DFT results

formula	symmetry	system	theory	result	lab value
SrN₂	I4/mmm, no. 139	-	DFT (r2SCAN)	mass density 4.15 g/cm3; decomposition energy (negative if stable) -185 meV atom⁻¹; cohesive energy 4.44 eV atom⁻¹; electronic DOS g(EF) 0.04 per eV per atom	-
Mg(BF4)I	P3	-	DFT (r2SCAN)	average volume per atom 19 Å3/atom	-
Na₃NiO₃	P-1, no. 2	-	DFT (r2SCAN)	net spin moment 0.0 μB per atom	-
RbAlO₂	I-42d, no. 122	-	DFT (PBE)	mass density 3.75 g/cm3; decomposition energy (negative if stable) -147 meV atom⁻¹; cohesive energy 5.12 eV atom⁻¹	-
CeZn5	P6/mmm	-	DFT (r2SCAN)	modulus of the electron spin polarization P(EF) 0.0 %	-
CaAu2F12	P-4m2	-	r2SCAN+rVV10	enthalpy of formation -1.7 eV atom⁻¹	-
rock-salt LuSe	Fm-3m, no. 225	-	DFT (r2SCAN)	mass density 9.57 g/cm3; cohesive energy 5.19 eV atom⁻¹; electronic DOS g(EF) 0.462 per eV per atom	-
Hf4GeSb7	Pm	-	DFT (r2SCAN)	average volume per atom 23 Å3/atom	-
CaGeN₂	I-42d, no. 122	-	DFT (PBE)	average volume per atom 14 Å3/atom	-
Y2Co15Al2	R-3m	-	DFT (r2SCAN)	net spin moment 1.2 μB per atom	-
CaNpF₆	P-6m2, no. 187	-	r2SCAN+rVV10	theoretical minimum direct band gap 1.12 eV	-
CsMnCl₄	R-3, no. 148	element: Mn	r2SCAN+U+V	average Hubbard interaction ⟨U⟩ by the linear-response (LR) method at the r2SCAN level 6.01 eV; mean extended Hubbard parameter V for metal–ligand pairs (r2SCAN, linear response) 0.36 eV	-
SrLuMn4P4	P4/mmm	-	DFT (r2SCAN)	average volume per atom 17 Å3/atom	-
LiCu3S2	C2/m	no spin	r2SCAN+rVV10	mass density 4.72 g/cm3; cohesive energy 3.87 eV atom⁻¹	-
MoCrCo₂B₆	Amm2, no. 38	-	DFT (PBE)	site magnetic moment (max.) 1.08 μ_B; spontaneous magnetization 0.00 T; modulus of the electron spin polarization P(EF) 0.0 %; energetic preference for ferromagnetism over the lowest-lying alternative ordering -24 meV per magnetic atom	-
LaHfN₂F	I4/mcm, no. 140	-	hybrid DFT (HSE06)	enthalpy of formation -2.0 eV atom⁻¹	-
HfGa3	Pm-3m	-	DFT (PBE)	mass density 9.28 g/cm3; cohesive energy 3.92 eV atom⁻¹; electronic DOS g(EF) 0.38 per eV per atom	-
Sr2ZnP2	Pmmn	-	r2SCAN+rVV10	average volume per atom 25 Å3/atom	-
Cs₂ReCl₆	Fm-3m, no. 225	-	r2SCAN+rVV10	site magnetic moment (max.) 1.83 μ_B; spontaneous magnetization 0.00 T; energetic preference for ferromagnetism over the lowest-lying alternative ordering -8 meV per magnetic atom	-
CsZnMoF₆	Imma, no. 74	-	DFT (PBE)	average volume per atom 18 Å3/atom	-
CrNbO4	Cmcm	-	r2SCAN+U	mass density 5.34 g/cm3	-
Te₂SO₇	Pmn2₁, no. 31	-	DD-r2SCANH with spin-orbit coupling	theoretical band gap 5.9 eV	-
D03 Fe₃Be	-	-	DFT (r2SCAN)	site magnetic moment (max.) 2.81 μ_B; spontaneous magnetization 2.04 T; modulus of the electron spin polarization P(EF) 49 %; energetic preference for ferromagnetism over the lowest-lying alternative ordering 119 meV per magnetic atom	-
NaOCN	R3m	-	DFT (r2SCAN)	mass density 1.94 g/cm3; cohesive energy 5.12 eV atom⁻¹	density = 1.937 g/cm³ (F5_1 type)
PdNbS₂	P6₃/mmc, no. 194	-	DFT (r2SCAN)	mass density 6.09 g/cm3; decomposition energy (negative if stable) 49 meV atom⁻¹; cohesive energy 5.03 eV atom⁻¹; electronic DOS g(EF) 0.45 per eV per atom	-
Ba₂Ca(BO₃)₂	C2/m, no. 12	-	r2SCAN+rVV10	mass density 4.81 g/cm3; decomposition energy (negative if stable) -39 meV atom⁻¹; cohesive energy 6.46 eV atom⁻¹	-
YCuZnAs₂	P3m1, no. 156	-	r2SCAN+rVV10	net spin moment 0.0 μB per atom	-
Na3In(PO4)2	C2/m	-	the RPA on the volume (on PBEsol's orbitals)	V0 (RPA) 11.80 Å3/atom	Na3In(PO4)2 (P21/m): volume = 11.85 Å³/atom (diffraction)
AlWO4	C2/m	-	hybrid DFT (HSE06)	enthalpy of formation -2.5 eV atom⁻¹	-
LiIr₂Al	Fm-3m, no. 225	-	DFT (PBE)	mass density 13.37 g/cm3; decomposition energy (negative if stable) 57 meV atom⁻¹; cohesive energy 5.46 eV atom⁻¹; electronic DOS g(EF) 0.74 per eV per atom	-
GaV₄S₈	F-43m, no. 216	double counting: fixed, kelvin: 600	PBEsol+DMFT at 600 K with a fixed double counting, paramagnetic	paramagnetic DMFT band gap 0.0 eV; effective mass enhancement from dynamical mean-field theory 2.1; DMFT electronic specific heat coefficient per formula unit 49.5 mJ/(mol K²); DMFT long-time local moment along one axis in the paramagnetic state, maximum over sites 0.8 μ_B; largest single-axis instantaneous local moment from dynamical mean-field theory 1.97 μ_B	GaV4S8 (F-43m): band gap = 0.2 eV (single crystal, 300 K, extrapolation of the optical conductivity edge)
Mn2GaC MAX phase	P63/mmc	-	DFT (r2SCAN)	enthalpy of formation -0.2 eV atom⁻¹	-